First-principles data

La2Ti2O7 (space group C2/m) / vdW-DF3-opt2 / V/N: 16.5 Å^3/atom; vs observed: La2Ti2O7 (P21): volume 12.65 Å³/atom (diffraction)
tetragonal MgZn2O3 (magnesium zinc oxide) (space group I-4m2), under biaxial strain of -2% in the (001) plane / MS1 / strain energy: 3.329 meV per atom / average in-plane stress (tensile positive): -2.058 GPa
orthorhombic Ca4 Se1 Te3 (space group Cmmm), -3% strain applied along the [010] axis / r²SCAN / lattice parameter a: 8.917 Å / lattice constant b: 12.17 Å / lattice constant c: 4.454 Å / calculated density: 4.275 g/cm³ / ⟨dNN⟩: 3.023 Å / shortest Te–X distance (X in the first shell): 3.043 Å
monoclinic intermetallic TaIr5 (space group P2/m) / r²SCAN / V/N: 14.7 Å^3/atom
trigonal ZrTi4HfN6 (zirconium titanium hafnium nitride) (space group P3m1) / GGA-PBEsol / electron-phonon resistivity at 300 K: 18.7 μΩ·cm
monoclinic intermetallic ScMo5 (space group C2/m), under biaxial strain of +0.75% in the (001) plane / SevenNet-0 (machine-learned potential) / V/N: 17.0 Å^3/atom
cubic intermetallic HfRuSn (space group F-43m) / LDA / stiffness matrix element C44: 21.96 GPa / isotropic Poisson ratio (VRH): 0.412 / longitudinal sound speed in the polycrystalline material: 4.290 km s⁻¹ / transverse acoustic velocity vT in polycrystalline form: 1.656 km s⁻¹ / elastic Debye temperature θD: 205.3 K
SrCaS6 (space group P-4) / HISS+SOC / calculated VBM–CBM gap: 3.12 eV
antimonselite (antimony selenide), -1% strain applied along the [001] axis / MACE-MPA-0+D3(BJ) (machine-learned potential) / softest optical mode frequency at q = 0 (negative if unstable): 16.86 cm^-1
antifluorite lithium telluride (space group Fm-3m) / SevenNet-0 (machine-learned potential) (remark: without LO-TO splitting) / highest phonon wavenumber at q = 0 (without LO–TO splitting): 240 cm^-1
monoclinic HfZrTiS6 (hafnium zirconium titanium sulfide) (space group Cm) / PET-OMAD-S+D3(BJ) (machine-learned potential) / G_Hill: 34.01 GPa / polycrystalline Young's modulus (Hill): 83.31 GPa / isotropic Poisson ratio (VRH): 0.225
tetragonal ZrNiSi2 (zirconium nickel silicide) (space group P4/nmm) / LDA / density of states within about 0.2 eV of the Fermi energy: 0.601 states/eV per atom
rhombohedral Al4 As1 P1 Sb2 (space group R3m) / r²SCAN+D3(BJ) / enthalpy of formation: -0.37 eV per atom
Ru3Ga (space group Fm-3m), on the lattice of Fe3Ga / SevenNet-l3i5 (machine-learned potential) / softest optical mode frequency at q = 0 (negative if unstable): 174.7 cm^-1
tetragonal copper indium telluride (CuInTe2) (space group I-42d) / WC / calculated VBM–CBM gap: 0.00 eV; vs observed: band gap 0.98 eV (chalcopyrite)
tetragonal silver tungsten sulfide (Ag2WS4) (space group I-42m), +3% strain along the [100] axis, no transverse cell relaxation / r²SCAN+rVV10 / softest optical mode frequency at q = 0 (negative if unstable): 46.49 cm^-1
orthorhombic Al3 P1 Sb2 (space group Imm2) / r²SCAN / V/N: 26.1 Å^3/atom
BaSiP2O8 (space group C2/m) / r²SCAN / softest optical mode frequency at q = 0 (negative if unstable): 88.59 cm^-1 / mean electronic dielectric constant ε∞: 2.724 / polarization-averaged long-wavelength refractive index: 1.651
orthorhombic Cd1 Hg1 S1 Te1 (space group Pmm2) / r²SCAN / V/N: 30.2 Å^3/atom
monoclinic Ge1 Si1 Sn2 (space group C2), +2.4% strain along the [100] axis, no transverse cell relaxation / GGA-PBEsol / density of states within about 0.2 eV of the Fermi energy: 0.029 states/eV per atom / strain energy: 5.111 meV per atom / uniaxial stress (+ tensile, − compressive): 2.422 GPa
2-manganese tetraphosphide (space group P-1), under biaxial strain of +2% in the (010) plane, other dimensions fixed / r²SCAN / calculated minimum direct band gap: 0.745 eV; vs observed: unstrained MnP4 (monoclinic 8-layer (8L), C2/c): band gap 0.28 eV (single crystal, thermal gap, twice the resistivity activation energy, resistivity vs temperature)
AlGeTe3 (space group P-31m) / rVV10 / V/N: 30.8 Å^3/atom
Mg2ZnAs2 (space group P3m1) / GGA-PBEsol / calculated minimum direct band gap: 0.624 eV
Tl2SnSTe2 (space group P3m1) / GGA-PBEsol / V/N: 28.6 Å^3/atom